crystal, symmetry, system, experiment, theory, remark, theoretical smallest direct gap [eV]
GeZrTi2O8, I-4m2, -, -, PBE, -, 1.705
GeSb2Te4, -, "sheet, ε_biax = +1% in plane", -, HSE06, -, 0.675
GeTe, Cmcm, -, -, LDA+SOC, -, 0.518
zinc-blende GaAs, F-43m, -, "band gap 1.42 eV (300 K, bulk)", PBEsol, -, 0.375
Ga2AlBN4, Cm, at 1.5 GPa, -, r²SCAN, -, 2.260
LiNbS3, R3c, -, -, r²SCAN, -, 1.200
tetragonal PbTiO3, P4mm, -, -, GW (G0W0@PBE), -, 3.799
In3GaSe3S, P3m1, -1.5% (0001) biaxial strain, -, B3LYP, -, 1.886
Ga3AlO6, Cm, at 7.5 GPa, "Al0.5Ga1.5O3 (alloy, monoclinic beta, C2/m): band gap 5.15 eV (film, XPS energy loss onset)", PBE, -, 2.823
ZrGe5N8, R-3m, -, -, PBE0, -, 3.087
Rb2PbSnBr6, P4/mmm, -, -, HSE06@PBE, -, 1.636
AsSbSeTe2, R3m, -, -, HSE06@PBE, "doubtful: the step to a band edge, which was taken from another method's bands, may not hold here", 0.250
HfSi2O6, C2, -0.8% (001) biaxial strain, -, PBE, -, 5.304
zinc-blende AlP, F-43m, uniaxial [110] strain of +2.4%, "unstrained AlP (F-43m): smallest direct gap 3.6 eV (298 K, at zone centre)", GW (G0W0@PBE), -, 3.739
Cd2Hg2SeSTe2, Pmm2, -, -, r²SCAN, -, 0.151
Sr2TiSnO6, P4/m, -2.25% biaxial strain in the (110) plane, -, RPBE, -, 3.245
InVO4, I-4m2, -, -, PBE, doubtful: the gap is so narrow that the bands may be crossed or inverted, 0.889
KLiNb2O6, R32, pressure: 3 GPa, -, HSE06@PBE, -, 3.903
WMoSe3Te, -, "sheet, +1.5% uniaxial strain in its plane, at right angles to a shortest lattice vector, other dimensions held", -, r²SCAN, -, 1.344
CsTlSnF6, P3m1, -, -, HSE06, -, 6.397
CdZnSeTe, P3m1, "+3% (10-10) biaxial strain, out-of-plane dimension fixed", -, HSE06, -, 1.251
YAlO3, R32, -, -, optB86b-vdW, -, 4.266
AlBN2, R3, -, -, PBE+D3(BJ), -, 2.134
Hf3Ge3Si6N16, P1, -, -, HSE06@PBE, -, 4.338